{"compound": "Co1 O6 Sc2 Sn1", "space_group": "#146", "system": "nitrogen-on-oxygen substitution (site 1 of 2), 1 in 24", "method": "HSE06", "remark": "doubtful", "calculated widest gap near the Fermi level [eV]": 2.670}
{"compound": "Sr2YAsO6", "space_group": "R-3", "system": "Si substituting for As, 1 in 4", "method": "r2SCAN", "calculated widest gap near the Fermi level [eV]": 4.248, "calculated gap between filled and empty levels [eV]": 0.000}
{"compound": "Ba1 La1 Nb1 O6 Zn1", "space_group": "#1", "system": "neutral oxygen vacancy defect (site 2 of 6), 40-atom cell", "method": "DD-RSH-CAM+SOC", "calculated widest gap near the Fermi level [eV]": 3.233, "calculated gap between filled and empty levels [eV]": 3.233}
{"compound": "Pb6 S1 Te5", "space_group": "#2", "system": "neutral copper interstitial, 24-atom cell", "method": "HSE06", "calculated widest gap near the Fermi level [eV]": 0.953, "calculated gap between filled and empty levels [eV]": 0.000}
{"compound": "Mg1 Ni1 O7 P2", "space_group": "#5", "system": "sulfur-on-oxygen substitution (site 1 of 4), 1 in 21", "method": "WC", "remark": "doubtful", "calculated widest gap near the Fermi level [eV]": 1.953}
{"compound": "Ga1 In7 S1 Se7", "space_group": "#6", "system": "neutral selenium vacancy defect (site 2 of 7), 32-atom cell", "method": "CAM-B3LYP", "calculated widest gap near the Fermi level [eV]": 2.948, "calculated gap between filled and empty levels [eV]": 2.948}
{"compound": "Hg2NiTeO6", "space_group": "R-3", "system": "Al substituting for Hg, 1 in 8", "method": "HSE06", "remark": "not the ground state; doubtful: the moment doesn't fit the electron count, so bands are partly filled on this k-mesh", "calculated widest gap near the Fermi level [eV]": 1.562, "calculated gap between filled and empty levels [eV]": 0.000, "net spin moment of the cell [μB]": 7.25, "largest spin moment on one atom [μB]": 1.730}
{"compound": "ordered Mg2.5Zn0.5N2", "space_group": "#59", "system": "sulfur-on-nitrogen substitution (6-fold site), 1 in 16", "method": "HSE06", "calculated widest gap near the Fermi level [eV]": 1.916, "calculated gap between filled and empty levels [eV]": 0.000}
{"compound": "Cd1 Mg1 S1 Se1", "space_group": "#6", "system": "neutral selenium vacancy defect (next to 3 Cd and 1 Mg), 32-atom cell", "method": "r²SCAN+rVV10", "calculated widest gap near the Fermi level [eV]": 2.242, "calculated gap between filled and empty levels [eV]": 2.242}
{"compound": "CoGeTe", "space_group": "Pbca", "method": "LC-ωPBE", "remark": "doubtful", "calculated widest gap near the Fermi level [eV]": 4.967, "calculated gap between filled and empty levels [eV]": 4.967, "observed": "band gap = 0.6 eV (orthorhombic, approximate)"}
{"compound": "Cd1 Mg2 S6 Zn3", "space_group": "#8", "system": "neutral cadmium self-interstitial, 24-atom cell", "method": "DD-RSH-CAM", "remark": "doubtful", "calculated widest gap near the Fermi level [eV]": 1.916}
{"compound": "MgAl2O4", "space_group": "Cmcm", "system": "Pt substituting for Mg, 1 in 6", "method": "PBEsol", "calculated widest gap near the Fermi level [eV]": 2.018, "calculated gap between filled and empty levels [eV]": 2.018}
{"compound": "Hf9Se2S16", "space_group": "R3m", "system": "far pair", "method": "LDA", "calculated widest gap near the Fermi level [eV]": 0.954, "calculated gap between filled and empty levels [eV]": 0.954}
{"compound": "scheelite-type ZrGeO4", "system": "manganese-on-germanium substitution, 25% Mn", "method": "B3PW91", "calculated widest gap near the Fermi level [eV]": 3.382, "calculated gap between filled and empty levels [eV]": 3.382, "net spin moment of the cell [μB]": 3, "largest spin moment on one atom [μB]": 2.802}
{"compound": "ordered Sc0.625Al0.375N", "space_group": "#99", "method": "MN15-L", "calculated widest gap near the Fermi level [eV]": 0.781, "calculated gap between filled and empty levels [eV]": 0.781}
{"compound": "chalcopyrite AgAlSe2", "space_group": "#122", "system": "germanium-on-aluminum substitution, 1 in 10", "method": "HSE06", "calculated widest gap near the Fermi level [eV]": 0.998, "calculated gap between filled and empty levels [eV]": 0.375, "net spin moment of the cell [μB]": 1, "largest spin moment on one atom [μB]": 0.150, "observed": "undoped AgAlSe2 (chalcopyrite, I-42d): band gap = 2.55 eV"}
{"compound": "O4 Rb2 Te1", "space_group": "#139", "system": "fluorine-on-oxygen substitution (next to 2 Te), 1 in 20", "method": "PBEsol", "calculated widest gap near the Fermi level [eV]": 0.989, "calculated gap between filled and empty levels [eV]": 0.000}
{"compound": "Th3P4-type Hf3N4", "system": "manganese-on-hafnium substitution, 16.7% Mn", "method": "HSE06", "calculated widest gap near the Fermi level [eV]": 1.013, "calculated gap between filled and empty levels [eV]": 1.013, "net spin moment of the cell [μB]": 3, "largest spin moment on one atom [μB]": 3.067, "observed": "undoped Hf3N4 (cubic Th3P4 type, I-43d): band gap = 1.8 eV (nearly direct; spectroscopy combined with theory, soft X-ray spectroscopy)"}
{"compound": "MgPbF6", "space_group": "R-3", "system": "In substituting for Pb, 1 in 4", "method": "HSE06", "remark": "doubtful: the run may have ended in a false, metastable or unconverged electronic or spin state", "calculated widest gap near the Fermi level [eV]": 4.842, "calculated gap between filled and empty levels [eV]": 0.000, "largest spin moment on one atom [μB]": 0.148}
{"compound": "C3 Ca3 Cl2", "space_group": "#63", "method": "HSE12", "remark": "doubtful", "calculated widest gap near the Fermi level [eV]": 2.287}
{"compound": "C40 CrSi2", "method": "MS-PBEl", "calculated widest gap near the Fermi level [eV]": 0.708, "calculated gap between filled and empty levels [eV]": 0.708, "observed": "band gap = 0.35 eV (C40 hexagonal, indirect)"}
{"compound": "Cu2Al2Se3Te", "space_group": "C2", "method": "evGW@r²SCAN", "calculated widest gap near the Fermi level [eV]": 1.976, "calculated gap between filled and empty levels [eV]": 1.976}
{"compound": "Li4Sr3Si2N6", "space_group": "C2/m", "system": "neutral Cu interstitial, 45-atom cell", "method": "TM", "calculated widest gap near the Fermi level [eV]": 2.030, "calculated gap between filled and empty levels [eV]": 0.000}
{"compound": "scheelite-type CaMoO4", "space_group": "I41/a", "system": "K substituting for Ca, 1 in 4", "method": "r²SCAN+rVV10", "calculated widest gap near the Fermi level [eV]": 3.752, "calculated gap between filled and empty levels [eV]": 0.000, "observed": "undoped CaMoO4 (I41/a): band gap = 4.76 eV (single crystal, optical absorption edge)"}
{"compound": "tetragonal InTe", "space_group": "I4/mcm", "method": "HSE06", "remark": "doubtful", "calculated widest gap near the Fermi level [eV]": 0.329, "calculated gap between filled and empty levels [eV]": 0.329, "observed": "band gap = 0.22 eV (polycrystal, optical absorption)"}
{"compound": "Ge2 O5 Sr1", "space_group": "#15", "system": "rubidium-on-strontium substitution, 1 in 4", "method": "DD-r²SCANH", "remark": "doubtful", "calculated widest gap near the Fermi level [eV]": 3.663}
{"compound": "SiO2", "space_group": "P1", "system": "neutral O vacancy (site 7 of 8), 24-atom cell", "method": "HSE06", "calculated widest gap near the Fermi level [eV]": 6.298, "calculated gap between filled and empty levels [eV]": 6.298, "observed": "undoped SiO2 (quartz, P3121): band gap = 9.0 eV (approximate)"}
{"compound": "Na2 O13 Ti6", "space_group": "#12", "system": "cadmium-on-sodium substitution, 1 in 4", "method": "B3LYP", "calculated widest gap near the Fermi level [eV]": 3.299, "calculated gap between filled and empty levels [eV]": 1.533, "net spin moment of the cell [μB]": 1, "largest spin moment on one atom [μB]": 0.648, "observed": "undoped Na2 O13 Ti6 (C2/m): band gap = 3.5 eV (powder)"}
{"compound": "F6 Ru1 Tl1", "space_group": "#148", "system": "lead-on-ruthenium substitution, 1 in 4", "method": "HSE06", "calculated widest gap near the Fermi level [eV]": 1.304, "calculated gap between filled and empty levels [eV]": 0.000, "net spin moment of the cell [μB]": 8, "largest spin moment on one atom [μB]": 2.253}
{"compound": "In5NP4", "space_group": "I-4", "method": "r²SCAN+rVV10", "calculated widest gap near the Fermi level [eV]": 0.530, "calculated gap between filled and empty levels [eV]": 0.530}
{"compound": "O4 Sn1 Sr2", "space_group": "#138", "system": "silicon-on-tin substitution, 1 in 4", "method": "r2SCAN", "calculated widest gap near the Fermi level [eV]": 3.628, "calculated gap between filled and empty levels [eV]": 3.628, "observed": "undoped O4 Sn1 Sr2 (Cmce): optical gap = 4.6 eV (roughly, at an unstated temperature, by optical absorption)"}
{"compound": "Cu2 Hf1 Se5 Sr2", "space_group": "#12", "method": "GW (G₀W₀@r²SCAN)", "calculated widest gap near the Fermi level [eV]": 0.752, "calculated gap between filled and empty levels [eV]": 0.752}